Crystal & Symmetry & Method & Result & observed \\
\hline
Tl6VBr8 & Fm-3m & r2SCAN+U+rVV10 & absolute value of the spin moment μ$_{S}$ at the V site (SOC included) 2.62 Bohr magnetons & - \\
orthorhombic Nb$_{3}$Sn$_{2}$Ti$_{3}$ & Pmm2 & r2SCAN meta-GGA & mass density 7.44 g cm⁻³ & - \\
orthorhombic AsGeNi & Pmn2$_{1}$ & r2SCAN meta-GGA & imaginary part of the interband dielectric function at 3 eV 28; imaginary part of the interband dielectric function at 5 eV 10 & - \\
monoclinic CoO$_{5}$SrTa & C2/c & r2SCAN+U & ⟨q$_{Bader}$⟩(Sr) 1.66 e; ⟨q$_{Bader}$⟩(Co) 1.67 e; ⟨q$_{Bader}$⟩(Ta) 3.05 e; ⟨q$_{Bader}$⟩(O) -1.28 e & - \\
tetragonal Pd$_{3}$Sb$_{4}$Sr$_{2}$Zn & P$\bar{4}$m2 & r2SCAN meta-GGA & reflectance dip wavelength 550 nm; R$_{min}$ at the reflectivity dip 33 % & - \\
tetragonal Au$_{2}$MnRh & P4/mmm & r2SCAN meta-GGA & imaginary part of the interband dielectric function at 0.5 eV 55; imaginary part of the interband dielectric function at 0.75 eV 39; imaginary part of the interband dielectric function at 1 eV 38; imaginary part of the interband dielectric function at 1.25 eV 25; imaginary part of the interband dielectric function at 1.5 eV 23; imaginary part of the interband dielectric function at 2 eV 28 & - \\
trigonal CaO$_{6}$RuV & P$\bar{3}$1c & r2SCAN meta-GGA & energy above the convex hull 67 meV atom⁻¹; atomization energy per atom 5.52 eV atom⁻¹; mass density 4.35 g cm⁻³ & - \\
monoclinic BaS$_{3}$Ti & Cc & r2SCAN shifted to the HSE06 gap & refractive index in the long-wavelength limit 2.83; electronic part of the relative permittivity (ε$_{el}$) 8.03; 589 nm refractive index 3.12; birefringence Δn at long wavelengths 0.355; birefringence (λ = 589 nm) 0.573; absorption threshold for vertical transitions at α = 1 μm⁻¹ 1.55 eV & BaS3Ti (P63/mmc): refractive index = 2.61 (in the basal plane, polarised FTIR with ellipsometry); BaS3Ti (P63cm): size of the birefringence = 0.8 (at 4000 nm, polarised FTIR reflectance with ellipsometry) \\
C11H9N3O4 & P21/m & r2SCAN+rVV10 & C 2p PDOS per atom integrated over occupied states 2.5; occupied C 2p band center relative to the valence band maximum -5.17 eV; H 1s PDOS per atom integrated over occupied states 0.6; occupied H 1s band center relative to the valence band maximum -6.32 eV; O 2p PDOS per atom integrated over occupied states 4.7; occupied O 2p band center relative to the valence band maximum -3.11 eV & - \\
monoclinic Br$_{8}$CaKPu$_{2}$ & P2/m & r2SCAN+rVV10 & absolute value of the spin moment μ$_{S}$ at the Pu site (SOC included) 5.03 Bohr magnetons; total spin magnetic moment with spin-orbit coupling 10.72 μB per formula unit & - \\
orthorhombic AlPS$_{4}$ & P222 & r2SCAN+rVV10 & effective mass of holes in the a direction 1.2 m0; hole effective mass along b 1.9 m0; c-axis hole mass m$_{h}$,c 4.7 m0 & - \\
rhombohedral As$_{3}$GeTe$_{3}$Y$_{8}$ & R$\bar{3}$m & r2SCAN+rVV10 & ħω_p (intraband, unscreened) 2.85 eV; lowest principal unscreened plasma frequency 2.33 eV; lowest-energy plasmon 15.58 eV; opaque-surface solar absorptance α$_{sol}$ 63 %; visible transmittance T$_{vis}$ at a film thickness of 10 nm 55 %; width of the hyperbolic frequency range 0.00 eV & - \\